With DFT-PBEsol, we obtain for BaSrAgBi (F$\bar{4}$3m, no. 216) a reflectance at 589 nm of 49.76 %, a refractive index at 589 nm of 4.300, an extinction coefficient at 589 nm of 2.479, a refractive index at 193 nm of 0.843 and an extinction coefficient at 193 nm of 1.440.
With vdW-DF, we obtain for Mn$_2$FeSi (I4/mmm, no. 139) (remark: doubtful) a density of states within about 0.2 eV of the Fermi level of 0.793 states/eV per atom, a spin polarisation near the Fermi level of 90.77 % and a largest spin moment on one atom of 2.284 μB.
With DFT-HSE06, we obtain for Ti$_2$MnCdC (P4/mmm, no. 123) a theoretical band gap of 0.0 eV.
Calculations on VP$_4$ (vanadium tetraphosphide) (C2/c, no. 15) with PET-MAD-S 1.6 (machine-learned potential) yield a volume of 16 Å³ per atom.
As measured, NpIr2 (Fd-3m) has a volume of 17.64 Å³/atom (diffraction). With DFT-HSE06, we obtain for C15 NpIr$_2$ a volume of 18 Å³ per atom.
Calculations on RuNi$_3$Ag$_3$Al (R3m, no. 160) with SevenNet-0 (machine-learned potential) (remark: without LO-TO splitting) yield a top optical phonon of 248 cm⁻¹.
With DFT-PBEsol, we obtain for Sc7Ni2Te2 (Imm2) (-1.5% uniaxial strain along [100]) a density of states within about 0.4 eV of the Fermi level of 0.925 states/eV per atom, an energy relative to the unstrained cell of 1.483 meV/atom and a uniaxial stress, positive in tension of -1.542 GPa.
Calculations on SrMgAg$_2$Au$_3$ (C2, no. 5) with MACE-MPA-0 (machine-learned potential) yield a lowest optical phonon at the zone centre (negative if imaginary) of 46.14 cm⁻¹.
Calculations on Cs2US4 (I4/mmm) with DFT-PBEsol yield an energy of formation of -1.3 eV per atom.
With DFT-PBEsol, we obtain for AsSbSeTe$_2$ (C2, no. 5) an energy of formation of 0.0 eV per atom.
Calculations on Cu$_4$Ge (P4/nbm, no. 125) with DFT-HSE06 yield a theoretical band gap of 0.0 eV.
With DFT-PBEsol, we obtain for CeZnIn (P6$_3$/mmc, no. 194) (ε$_{biax}$ = +0.75% in the (11$\bar{2}$0) plane) (remark: doubtful) a net moment of 0.3 μB per atom.
With revTPSS, we obtain for a nanosheet of AgP$_2$BiSe$_6$ a mean electron mass of 0.20 electron masses.
Calculations on NiH$_3$ (R$\bar{3}$c, no. 167) with DFT-HSE06 yield a theoretical band gap of 0.0 eV.
Calculations on ScAl$_2$CNO (R$\bar{3}$m, no. 166) with MACE-MPA-0 (machine-learned potential) yield a shear modulus (Hill average) of 118.2 GPa, a Young's modulus (Hill average) of 292.3 GPa, an elastic constant C11 of 369.0 GPa, an elastic constant C12 of 122.8 GPa, an elastic constant C13 of 95.32 GPa and an elastic constant C33 of 306.4 GPa.
Calculations on Os3Ge (P63/mmc) with MACE-MPA-0 (machine-learned potential) yield an energy of formation of 0.4 eV per atom.